First-principles data

Task: estimate the optB86b-vdW result for rock-salt LiCl in Fm-3m.
Answer: lattice constant a 5.096 Å
In experiments on it, a = 5.132 Å (rock salt, X-ray diffraction).

Task: estimate the vdW-DF-cx result for GdRh in Pm-3m.
Answer: formation energy -0.77 eV/atom
Experiment gives it a formation enthalpy of -140 kJ/mol, or -0.75 eV per atom (give or take 0.022, by direct synthesis calorimetry).

Q: What does AM05 give for crocoite (PbCrO₄)?
A: The lattice constant a is 6.810 Å, the lattice constant b is 7.521 Å, the lattice constant c is 8.738 Å and the cell angle β is 126.53 degrees.
Experiment gives it b = 7.438 Å (single crystal, single-crystal X-ray diffraction, on the paper's own axes).

Q: What does DFT (r2SCAN) give for CsCl-type ScAu?
A: The lattice constant a is 3.383 Å.
In experiments on ScAu (Pm-3m), a = 3.37 Å (diffraction).

Q: What does PBE0 give for diaspore (AlO(OH))?
A: The volume is 7.3 Å³/atom.
Experimentally, AlO(OH) (Pnma) has a volume of 7.38 Å³/atom (diffraction).

Task: estimate the DFT-PBEsol result for EuF3 in Pnma.
Answer: magnetic moment 1.50 μB/atom

Task: estimate the r2SCAN+D3 result for rhombohedral SbI₃ in R3̄.
Answer: formation energy -0.37 eV/atom
When it is measured, the formation enthalpy is -100 kJ/mol (298 K).

Q: What does r2SCAN+D4 give for Ag₇PbP₃S₁₂ in P2₁/c?
A: The calculated least direct gap is 1.98 eV.